First-principles data

paraelectric LiNbO3 (R-3c) by B3LYP -> calculated E$_{gap}$ 4.23 eV [lab value: LiNbO3 (R3c): band gap = 4.0 eV (approximate value)]
MnFe$_2$Cl$_8$ (#12) by r2SCAN+U+rVV10 (remark: the magnetic order is undecided) -> maximum local moment m$_{max}$ 4.42 μ_B, magnetization 0.00 T, energy of the lowest non-ferromagnetic order relative to the ferromagnetic state -24 meV per magnetic atom
Pb$_7$SnTe$_8$ (#225) by HSE06 -> double refraction at 193 nm calculated from HSE06 hybrid-functional bands 0.000, refractive index n at 193 nm from the HSE06 band structure 1.31
HfRuSi (P-62m) by r2SCAN -> total magnetic moment per atom 0.00 Bohr magnetons per atom
olivine-type Ca$_2$GeS$_4$ by r2SCAN+rVV10, harmonic -> min. cell-doubling phonon freq. (r2SCAN, imaginary as negative) 29 cm-1, highest optical phonon frequency at the Gamma point calculated with r2SCAN without LO/TO splitting 412 cm-1, lowest Γ-point optical phonon frequency (r2SCAN, negative if imaginary) 43 cm-1, average phonon frequency (r2SCAN) 215 cm-1, r2SCAN ZPE 40.1 meV per atom, r2SCAN first phonon gap ω$_{top}$/ω$_{bottom}$ (no gap = 1) 1.16
Ba2CuSn3 (Fmmm), (110) surface by r2SCAN -> E$_{surf}$ 0.63 J m-2
BT2 (BaTi$_2$O$_5$) (#5), temperature: 300, mass of: Ba, mass: 27.0 by Boltzmann equation in r2SCAN, with Ba's mass set to 27 -> wave-like tunneling fraction of the lattice thermal conductivity at 300 K from the Boltzmann transport equation in r2SCAN with the mass of one element altered 25.01 %, four-phonon scattering fraction for heat-carrying modes at 300 K from the Boltzmann transport equation with r2SCAN and an altered atomic mass for one element 11.7 %, phonon mean free path at 50% cumulative lattice thermal conductivity at 300 K (BTE, r2SCAN, one element's mass changed) 18.8 nm, a-axis lattice thermal conductivity κ$_{lat}$ at 300 K with mass substitution on one element (r2SCAN, phonon BTE) 3.73 W/(m·K), b-axis lattice thermal conductivity at 300 K (BTE, r2SCAN) with the atomic mass of one element changed 3.92 W/(m·K), κ$_L$ along c at 300 K (r2SCAN BTE, mass of one atomic species changed) 3.19 W/(m·K)
AuBr$_2$ (#12) by r2SCAN+rVV10 (remark: with spin-orbit coupling) -> energy relative to the most stable decomposition products 54 meV per atom
manganese(II) orthogermanate (Mn$_2$GeO$_4$) (#74) by r2SCAN -> mass density 5.16 g/cm³, energy relative to the most stable decomposition products 8 meV per atom, cohesive energy 5.01 eV atom⁻¹ [lab value: density = 5.13 g/cm³ (β, modified spinel, X-ray density, quenched from high pressure, X-ray diffraction)]
Fe$_{23}$O$_{25}$ (#2) by r2SCAN+U -> mass density 5.63 g/cm³, energy relative to the most stable decomposition products 46 meV per atom [lab value: Fe0.92O (alloy, wustite, NaCl type, Fm-3m): density = 5.624 g/cm³]
ordered BeGeAs$_{0.5}$P$_{1.5}$ (#5) by DD-r2SCANH with spin-orbit coupling -> calculated E$_{gap}$ 1.46 eV
WSi$_2$O$_6$ (#15) by r2SCAN+U (remark: the magnetic order is undecided) -> maximum local moment m$_{max}$ 0.91 μ_B, magnetization 0.21 T, energy of the lowest non-ferromagnetic order relative to the ferromagnetic state 0.0 meV per magnetic atom
Y$_2$InSe (#63) by r2SCAN -> minimum over directions of the phonon-limited resistivity ρ at 300 K (r2SCAN, with SOC correction if any) 31.07 micro-ohm cm
Cu$_2$ZnSiSe$_2$S$_2$ (#5), temperature: 300 by Boltzmann equation in r2SCAN -> isotropic average of the lattice thermal conductivity at 300 K at the r2SCAN level 4.91 W/(m·K), minimum principal component of κ$_{ph}$(300 K) from the BTE at the r²SCAN level 4.68 W/(m·K), κ$_{ph}$ anisotropy ratio (max/min, 300 K, r2SCAN-BTE) 1.13, mean relative phonon linewidth at 300 K (BTE, r2SCAN) 2.68 %, r2SCAN BTE coherent share of κ$_{lat}$ at 300 K 2.05 %
monoclinic Cu$_2$SiS$_3$ by perturbation theory (r2SCAN) -> high-frequency dielectric constant used as input to AMSET 7.9
Cu$_2$BeSnS$_4$ (#82), (211)-oriented surface by r2SCAN+rVV10 (remark: may be polar) -> E$_{surf}$ 0.78 J m-2
ordered K$_{0.625}$Li$_{0.375}$TiO$_5$As (#1) by r2SCANh -> calculated E$_{gap}$ 4.61 eV
Ca$_3$VO$_6$ (#36) by PBEsol, on the structure from r2SCAN, of the electrons alone, at long wavelengths -> n$_{PBEsol}$ 3.362, optical birefringence from the PBEsol functional 3.302
LaMg4Cu (P-62m) by r2SCAN -> bulk modulus 46 GPa
MgV$_4$Ru$_5$ (#123) by r2SCAN -> bulk modulus 212 GPa
SnGeSe2 (Pm), (010) surface by r2SCAN+rVV10 -> E$_{surf}$ 0.35 J m-2
CdGaSbS (Pca21) by r2SCANh -> calculated E$_{gap}$ 1.46 eV
α-tungstia (#129) by r2SCAN -> ΔE$_f$ -2.28 eV atom⁻¹ [lab value: WO3 (P21/c): formation enthalpy = -842.9 kJ/mol]
InSiS3 (P-31m) by r2SCAN+rVV10 -> wavenumber of the softest optical phonon 58 cm-1, maximum phonon frequency ω$_{max}$ at Γ (with NAC) 589 cm-1